BaSrHf2O6 [P4/mmm], +2% uniaxial strain along [110] by PBE => mean atomic volume 14.6 Å³ per atom
C2SiSn [P3m1] by PBE => K_0 157 GPa
C2NbSi [P63mc] by SevenNet-l3i5 (machine-learned potential) => mean atomic volume 12.4 Å³ per atom
InSb (indium(III) antimonide) [Pmmn] by LDA => mean atomic volume 26.5 Å³ per atom; vs lab value: InSb (F-43m): volume 33.85 Å³/atom (diffraction)
VO2 [Fm-3m] by LDA => net magnetic moment μ 0.33 μB/atom
zinc-blende gallium(III) nitride by HSE06 => calculated energy band gap 2.76 eV; vs lab value: band gap 3.23 eV (zincblende, 298 K)
LiNbO3-type zinc metagermanate [R3c], +2% biaxial strain in the (0001) plane by GW (G0W0@PBE) => calculated minimum vertical band gap 3.166 eV
O2PbZn [P4/nmm], +3% biaxial strain in the (001) plane by PBE0 => calculated minimum vertical band gap 2.545 eV
CaH4ZnO4, sheet by WC => CBM depth below vacuum 1.44 eV
Br6Cs2CuPb [Fm-3m] by r²SCAN (remark: doubtful) => electronic density of states near the Fermi level (within about 0.2 eV) 0.223 states/eV per atom
Ruddlesden-Popper Sr2SnO4 [I4/mmm], -1.5% biaxial strain in the (001) plane by PBE => calculated energy band gap 2.72 eV; vs lab value: unstrained Sr2SnO4 (Cmce): optical gap 4.6 eV (roughly, at an unstated temperature, by optical absorption)
Sc2O3 (scandium(III) oxide) [C2/m] by PBE => calculated energy band gap 3.74 eV; vs lab value: Sc2O3 (Ia-3): band gap 6.0 eV (approximate)
Ge3Sn [Cm], +4.5% shear strain between [001] and [100] by PBEsol => electronic density of states near the Fermi level (within about 0.4 eV) 0.112 states/eV per atom, elastic strain energy 4.939 meV/atom, τ 1.357 GPa
ZrTiO4 (zirconium titanate) [I-4m2] by LDA => average electron effective mass 0.70 m_0
InTlSe2 [I4/mcm], +0.75% biaxial strain in the (001) plane by LDA => length of lattice vector a 7.615 Å, lattice parameter c 6.892 Å, density 7.930 g/cm³, mean nearest-neighbour distance 2.855 Å, minimum distance from In to its nearest neighbors 3.249 Å, maximum first-shell bond length around indium 3.807 Å; vs lab value: unstrained InTlSe2 (I4/mcm): a = 8.075 Å; unstrained InTlSe2 (tetragonal, I4/mcm): density 7.18 g/cm³ (single crystal, 293 K)
wurtzite magnesium telluride [P63mc], -1.2% biaxial strain in the (0001) plane by LDA => mean atomic volume 32.5 Å³ per atom; vs lab value: unstrained MgTe (P63mc): volume 32.42 Å³/atom (diffraction)
Cu6GeZn [P-6m2], -1% uniaxial strain along [0001] by PBEsol => mean atomic volume 11.9 Å³ per atom
GeP2Si [Cm], +4.5% biaxial strain in the (010) plane by PBEsol => maximum first-shell bond length around silicon 2.465 Å, out-of-plane strain normal to (010) -1.218 %
CuITe2 [P21/c], +2.25% shear strain between [001] and [010] by r²SCAN+D3(BJ) (remark: doubtful) => average electron effective mass 0.74 m_0
AlGa3P4 [Cm] by PBE => calculated energy band gap 1.52 eV
TiMoS2Te2 [P-6m2], -0.75% biaxial strain in the (0001) plane by PBE+D3(BJ) => length of lattice vector a 3.376 Å, lattice parameter c 12.47 Å, density 6.249 g/cm³, mean nearest-neighbour distance 2.575 Å, minimum distance from S to its nearest neighbors 2.446 Å, maximum first-shell bond length around sulfur 2.446 Å
AlAs3GaIn2P [Cm], +2.4% biaxial strain in the (001) plane by PBE+D3 => average electron effective mass 0.04 m_0
GeSiN2O [Cm], +1.5% uniaxial strain along [100], other dimensions held by PBEsol => mean nearest-neighbour distance 1.724 Å, minimum distance from N to its nearest neighbors 1.725 Å, maximum first-shell bond length around nitrogen 1.850 Å
Ag2Cu2OS [Cmm2] by SevenNet-l3i5 (machine-learned potential) (remark: doubtful: it relaxed to a cell whose proportions differ from the given one's by over 8%) => lowest optical phonon frequency at Γ (imaginary shown as negative) 36.83 1/cm